PBEsol gives ordered Ga0.5Al0.5Sb (space group Cm, no. 8) a volume per atom of 28.8 A^3/atom.
MACE-MPA-0 (machine-learned potential) predicts that MgZn2O3 (space group Cc, no. 9) has a volume per atom of 12.3 A^3/atom.
PBE0@PBE predicts that fluorite MgF2 (under uniaxial strain of -3% in the [110] direction) has a computed lowest direct bandgap of 9.720 eV. Experimentally, unstrained MgF2 (P42/mnm) has a band gap of 12.2 eV.
PBE predicts that ordered Cd0.5Zn0.5SnO3 (space group R3, no. 146) has a formation enthalpy of -1.34 eV atom⁻¹.
r²SCAN+rVV10 gives GeBi2Ga2Te7 (space group P3m1) a volume per atom of 30.3 A^3/atom.
PBE+U predicts that Sr2TiMnO6 (space group P4/mmm) (at 4 GPa) (remark: not the ground state; doubtful) has a N(E) within ~0.2 eV of E_F of 0.075 states/eV per atom and a spin polarization near the Fermi level of -8.19 %.
PBEsol+D3(BJ) gives LiAg2Cd (space group Fm-3m, no. 225) a N(E) within ~0.2 eV of E_F of 0.318 states/eV per atom and an average band velocity magnitude at E_F of 11.38 10⁵ m/s.
LDA predicts that ordered HfGa0.5Al0.5 (space group Cmmm, no. 65) has a formation enthalpy of -0.41 eV atom⁻¹.
r²SCAN predicts that ZnSnO2 (space group Imma, no. 74) has a volume per atom of 17.3 A^3/atom.
LDA predicts that Mn6AlSnC2 (space group P4/mmm, no. 123) has a computed band gap of 0.00 eV.
WC predicts that WRu2Al (space group Fm-3m, no. 225) (at the lattice parameters of WFe2Al) has a N(E) within ~0.2 eV of E_F of 0.792 states/eV per atom and an average band velocity magnitude at E_F of 3.066 10⁵ m/s.
MACE-MPA-0 (machine-learned potential) gives Sc3BiO6 (space group R3, no. 146) (under uniaxial strain of +1.5% in the [0001] direction) a volume per atom of 13.2 A^3/atom.
PW91 gives LaScO3 (space group P3m1, no. 156) (remark: without LO-TO splitting) an ω_max(Γ) of 568 1/cm.
PBE predicts that rutile WO2 (space group P42/mnm, no. 136) has a N(E) within ~0.2 eV of E_F of 0.308 states/eV per atom.
HSEsol predicts that ScBa2TaO6 (space group Pmm2) has a computed band gap of 2.62 eV. Measurements on ScBa2TaO6 (Fm-3m) find a band gap of 4.66 eV (powder, diffuse reflectance).
rev-vdW-DF2 gives MnHfO2Br2 (space group Cmm2, no. 35) a maximum spin magnetic moment on a single atom of 4.350 μ_B.
PBE gives InAl2N3 (space group Cm, no. 8) (biaxial ε_∥ = +1.6%, (100) plane) a distance from Al to its farthest first-shell neighbor of 1.997 Å and a relative change in the (100) interplanar spacing of -1.203 %.
PBE predicts that CuPt (space group P4/mmm, no. 123) has a volume per atom of 13.9 A^3/atom.
PBE gives ordered CuIn0.5Ga0.5O2 (space group P-6m2, no. 187) a computed band gap of 0.32 eV.
HSE06@PBE gives a sheet of Mg2SnBr6 an E_vac − E_CBM of 3.18 eV.
rev-vdW-DF2 predicts that ordered PtS0.5Se0.5Te (space group Pm, no. 6) (biaxial ε_∥ = -2%, (001) plane) has a computed band gap of 0.00 eV.
LDA predicts that an atomically thin sheet of Bi2Ga2As3Br3 (remark: doubtful) has an E_vac − E_CBM of 4.90 eV.
rSCAN gives In2Sn2O7 (space group C2/m, no. 12) (under 6 GPa) a harmonic average of the effective mass of holes over crystal directions of 2.211 m0.
HSE06@PBE gives wurtzite AlN (space group P63mc, no. 186) (under uniaxial strain of +2% in the [11-20] direction) a computed lowest direct bandgap of 5.233 eV. When unstrained AlN (hexagonal, P63mc) is measured, the band gap is 6.28 eV (0 K).